{"formula": "RbO4Br", "sg": "Pnma", "case": "neutral H interstitial, 48-atom cell, from the pure elements", "xc": "r2SCAN", "defect formation energy [eV]": -0.48}
{"formula": "Ti3VPd8", "sg": "C2/m", "xc": "r2SCAN", "volume [Å³ per atom]": 15.0}
{"formula": "Mo12Ir2PtAl", "sg": "Pmm2", "case": "neutral Ir-on-Mo antisite defect (Ir_Mo) (next to 4 Ir and 10 Mo), 32-atom supercell, referenced to the pure elements", "xc": "PBEsol", "defect formation energy [eV]": -0.26}
{"formula": "Cr3Fe3GeAs2", "sg": "P31m", "xc": "PBEsol", "lattice constant a [Å]": 5.894, "lattice constant c [Å]": 3.675}
{"formula": "Pt2Ag(10-11) surface", "sg": "P-3m1", "case": "13.6 Å slab", "xc": "PBEsol", "density of states within about 0.2 eV of the Fermi level [states/eV per atom]": 1.057}
{"formula": "HfGaAl(100) surface", "sg": "P4/nmm", "case": "5.8 Å slab", "xc": "r2SCAN", "remark": "doubtful", "density of states within about 0.2 eV of the Fermi level [states/eV per atom]": 0.691}
{"formula": "Sn2F3Cl", "sg": "P213", "case": "neutral Cl self-interstitial (Cl_i), supercell of 24 atoms", "xc": "RS-DDH", "remark": "doubtful", "calculated widest gap near the Fermi level [eV]": 2.128}
{"formula": "Co2Ni2Cu3", "sg": "R-3m", "xc": "SevenNet-0 (machine-learned potential)", "energy of formation [eV per atom]": 0.07}
{"formula": "RhCu5(100) surface", "sg": "Cmmm", "case": "3.7 Å slab", "xc": "HSE06", "remark": "doubtful: it includes the strain energy of another functional's geometry", "surface energy [J/m²]": 1.59}
{"formula": "Pd2Ni2Zn3(10-11) surface", "sg": "R-3m", "case": "7.0 Å slab", "xc": "PBEsol", "surface energy [J/m²]": 1.80}
{"formula": "Hf2Au8Zn", "sg": "Immm", "case": "(001) surface, 12.7 Å film", "xc": "PBEsol", "surface energy [J/m²]": 1.58}
{"formula": "Ir2InO6(11-20) surface", "sg": "P-31m", "case": "7.7 Å slab", "xc": "r2SCAN", "remark": "doubtful: the cells may differ in a second way, such as a distortion that only some of them made, so their differences needn't come from the stated change", "density of states within about 0.2 eV of the Fermi level [states/eV per atom]": 0.271, "spin polarisation near the Fermi level [%]": 28.40, "largest spin moment on one atom [μB]": 0.547}
{"formula": "Mg5Y", "sg": "R32", "case": "neutral Y vacancy, 24-atom cell", "xc": "LDA", "density of states within about 0.4 eV of the Fermi level [states/eV per atom]": 0.572}
{"formula": "TiVFeCo", "sg": "F-43m", "case": "(110) surface, 6.1 Å film", "xc": "SevenNet-0 (machine-learned potential)", "surface energy [J/m²]": 1.69}
{"formula": "Zr2CoNiGe2", "sg": "Pmc21", "xc": "HSE06", "density of states within about 0.4 eV of the Fermi level [states/eV per atom]": 0.407}
{"formula": "Co2PdAl3", "sg": "P4/mmm", "case": "(110) surface, 4.0 Å film", "xc": "r2SCAN+rVV10", "work function [eV]": 4.86}
{"formula": "wurtzite lithium bromide", "experiment": "LiBr (Fm-3m): volume 20.81 Å³/atom (diffraction)", "xc": "PET-OMAD-S (machine-learned potential)", "volume [Å³ per atom]": 24.5}
{"formula": "RbSbS2", "sg": "P-1", "case": "neutral missing Rb atom (V_Rb) (site 1 of 2), supercell of 32 atoms", "xc": "HSE06", "calculated widest gap near the Fermi level [eV]": 1.668, "calculated gap between filled and empty levels [eV]": 0.694, "net spin moment of the cell [μB]": 1, "largest spin moment on one atom [μB]": 0.206}
{"formula": "NiCr2S4(001) surface", "sg": "C2/m", "case": "5.1 Å slab", "xc": "PBEsol+DMFT", "largest lasting moment of a d shell in the paramagnet [μB]": 0.644, "largest instantaneous moment of a d shell [μB]": 2.066, "mass enhancement of the quasiparticles": 1.625}
{"formula": "CsNaHgTe2", "sg": "I-4m2", "case": "neutral Te-on-Hg antisite, 45-atom cell, from the pure elements", "xc": "r2SCAN", "defect formation energy [eV]": 1.13}
{"formula": "La2AuCu(100) surface", "sg": "Pmn21", "case": "9.3 Å slab", "xc": "HSE12", "remark": "doubtful", "density of states within about 0.2 eV of the Fermi level [states/eV per atom]": 0.738}
{"formula": "PtPd2Te3Se3", "sg": "R3", "xc": "LDA", "density of states within about 0.2 eV of the Fermi level [states/eV per atom]": 0.445}
{"formula": "BaSnF6 (barium hexafluorostannate)", "sg": "Fm-3m", "xc": "GLLB-SC", "calculated band gap [eV]": 10.61}
{"formula": "thortveitite-type indium germanate", "case": "Bi substituting for Ge (Bi_Ge), site fraction 1/6", "experiment": "undoped In2Ge2O7 (C2/m): band gap 4.43 eV", "xc": "HSE06", "calculated widest gap near the Fermi level [eV]": 1.380, "calculated gap between filled and empty levels [eV]": 1.157, "net spin moment of the cell [μB]": 1, "largest spin moment on one atom [μB]": 0.257}